Computed values

NiFe3O6 [R3] / CHGNet 0.3.0 (machine-learned potential) / volume per atom: 10.4 Å³/atom
ZrMoPt4Si6 [Pm], -0.75% uniaxial strain along [001] / GGA-PBEsol / volume per atom: 15.2 Å³/atom
MnWSb2 [P-3m1], at 6 GPa / GGA-PBE / volume per atom: 18.3 Å³/atom
MgGaAlO4 [Imma] / PET-OMAD-S (machine-learned potential) / volume per atom: 10.0 Å³/atom
NiRuCuAl [F-43m] / MACE-MPA-0 (machine-learned potential) / volume per atom: 12.5 Å³/atom
Bi2CdS4 [I-42d], at 6 GPa / PET-OMat-S (machine-learned potential) / volume per atom: 20.9 Å³/atom
Ti3AlN [Pm-3m] / GGA-PBEsol / volume per atom: 13.6 Å³/atom
CdI2-type HfS2 / r2SCAN+rVV10 / volume per atom: 22.4 Å³/atom
CoNiCuAl3 [Cmcm], at 6 GPa / PET-OMAD-S (machine-learned potential) / volume per atom: 11.7 Å³/atom
Sr [Im-3m] / PET-MAD-S 1.6 (machine-learned potential) / volume per atom: 55.7 Å³/atom [measured: Sr (Fm-3m): volume 56.32 Å³/atom (diffraction)]
Nb3Mo3C4 [P4mm], +1.6% biaxial strain in the (001) plane / GGA-PBEsol / volume per atom: 12.3 Å³/atom
Al2B2N3Sb [Amm2], at 8 GPa / GGA-PBE / volume per atom: 13.2 Å³/atom
Ga2In2AsSb3 [Pm] / GGA-PBEsol / volume per atom: 30.0 Å³/atom
Sn2WSiO8 [R3m] / r²SCAN / volume per atom: 26.5 Å³/atom
InGa2AlS6 [R3] / MACE-MPA-0 (machine-learned potential) / volume per atom: 19.5 Å³/atom
W2Mo2STe7 [Pm], +1% uniaxial strain along [100] / rev-vdW-DF2 / volume per atom: 24.7 Å³/atom
HfZrN2 [P4/mmm], -3% biaxial strain in the (001) plane / LDA / volume per atom: 10.8 Å³/atom
ScTiO3 [R-3c] / LDA / volume per atom: 10.3 Å³/atom
InVC2 [P3m1], P3m1 order with 10% unlike pairs / GGA-PBE / volume per atom: 13.8 Å³/atom
α-Sn / PET-OMat-S (machine-learned potential) / volume per atom: 36.8 Å³/atom [measured: volume 34.19 Å³/atom (diffraction)]
TaNbP4 [Cm], +1.2% uniaxial strain along [100] / PET-MAD-S 1.6 (machine-learned potential) / volume per atom: 16.1 Å³/atom
PbZnTe2 [P3m1] / rVV10 / volume per atom: 37.5 Å³/atom
Ni8GeSi7 [Cm], -1% biaxial strain in the (001) plane / GGA-PBEsol / volume per atom: 11.8 Å³/atom
3R-WS2, -0.8% uniaxial strain along [11-20] / GFN1-xTB (tight binding) / volume per atom: 16.9 Å³/atom [measured: unstrained WS2 (R3m): volume 17.74 Å³/atom (diffraction)]
Mg2CdCu3O6 [P3m1] / PET-OMat-S (machine-learned potential) / volume per atom: 10.3 Å³/atom
Ca2Hg3Ge [R-3m] / SevenNet-0 (machine-learned potential) / volume per atom: 25.4 Å³/atom
NbWO5 [Pmc21] / GGA-PBEsol / volume per atom: 17.5 Å³/atom
ScIn4GaN6 [P3m1], +0.5% biaxial strain in the (0001) plane / SevenNet-0 (machine-learned potential) / volume per atom: 15.2 Å³/atom
TaSi3C4 [P3m1] / GFN1-xTB (tight binding) / volume per atom: 11.9 Å³/atom
Mg6PAs3 [R-3m] / GGA-PBEsol / volume per atom: 22.9 Å³/atom
TiO2(B) [C2/m], +1.6% biaxial strain in the (001) plane / GFN1-xTB (tight binding) / volume per atom: 10.8 Å³/atom [measured: unstrained TiO2 (P42/mnm): volume 10.39 Å³/atom (diffraction)]
YAlO3 [R32], +2% biaxial strain in the (0001) plane / r²SCAN / volume per atom: 11.6 Å³/atom [measured: unstrained YAlO3 (P63/mmc): volume 12.34 Å³/atom (diffraction)]